First-principles data

Ga2AlP2Sb (I-4m2, No. 119) was studied in GGA-PBE, where its volume equals 23.6 Å3/atom.
B20 manganese monosilicide was studied in GGA-PBEsol, where its volume equals 11.3 Å3/atom. In experiments on MnSi (P213), the volume is 11.84 Å³/atom (diffraction).
BiSbTe3 (P2/m, No. 10) was studied in PBE+D3(BJ), where its volume equals 32.6 Å3/atom.
Ca3SiN (Pm-3m, No. 221) was studied in LAK, where its volume equals 22.2 Å3/atom.
Within DFT-LDA, Pd2InAs (Pmn21, No. 31) is found to have a volume of 17.0 Å3/atom.
Within GGA-PBE, Cd3CoS4 (Amm2, No. 38) is found to have a volume of 24.0 Å3/atom.
3R-molybdenum diselenide was studied in PET-MAD-S 1.6+D3(BJ) (machine-learned potential), where its volume equals 20.6 Å3/atom.
Within PET-OMat-S (machine-learned potential), InBPSb (P3m1, No. 156) is found to have a volume of 22.3 Å3/atom.
Mg2Ge2As3P (C2) was studied in GGA-PBE, where its volume equals 24.8 Å3/atom.
ZrScBC2 (Cmcm, No. 63) was studied in PET-OMAD-S (machine-learned potential), where its volume equals 11.5 Å3/atom.
Within GGA-PBEsol, TiCrSb2 (P-3m1, No. 164) is found to have a volume of 20.2 Å3/atom.
Within GGA-PBE, epsilon-Ag3Sn is found to have a volume of 19.4 Å3/atom. In experiments on it, the volume is 18.49 Å³/atom (diffraction).